Computed values

Crystal, Case, measured, Theory, Volume [Å³/atom]
wulfenite (lead molybdate), pressurized to 12 GPa, PbMoO4 (I41/a) at ambient pressure: volume 14.88 Å³/atom (diffraction), B3LYP, 14